DFT results

Crystal, Space group, Theory, Bulk elastic modulus [GPa], experiment
orthorhombic GaPd₂Sm, "Pnma, no. 62", DFT (r2SCAN), 114, -
monoclinic TiHf₂Mg₃N₆, "C2/m, no. 12", DFT (r2SCAN), 201, -
rhombohedral SnZnAsP, "R3m, no. 160", DFT (r2SCAN), 62, -
orthorhombic IrNi₄Ca, "Cmmm, no. 65", DFT (r2SCAN), 145, -
hexagonal AuEuP, "P6₃/mmc, no. 194", DFT (r2SCAN), 77, -
orthorhombic PdSr₃Ba₂, "Immm, no. 71", DFT (r2SCAN), 13, -
cubic AlCu₆Ba₁₂, "Im3̄, no. 204", DFT (r2SCAN), 14, -
orthorhombic FeCrB, "Fmmm, no. 69", DFT (r2SCAN), 226, -
α-Mn₂GeO₄, -, r²SCAN+U, 121, "bulk modulus 123 GPa (olivine, powder, 300 K, high-pressure synchrotron x-ray diffraction)"
Li2Pr2Ge3, Cmcm, DFT (r2SCAN), 65, -
monoclinic CuPdCa₃, "P2₁/m, no. 11", DFT (r2SCAN), 38, -
MnWMoO6, Pc, r²SCAN+U, 186, -
cubic AgCu₄Ho, "F4̄3m, no. 216", DFT (r2SCAN), 123, -
NbIrSe4, Cm, r²SCAN+rVV10, 45, -
rhombohedral CuIr₃, "R3̄m, no. 166", DFT (r2SCAN), 312, -
1T-NiTe₂, "P3̄m1, no. 164", r²SCAN+rVV10, 55, bulk modulus 53.3 GPa (synchrotron powder XRD at room temperature)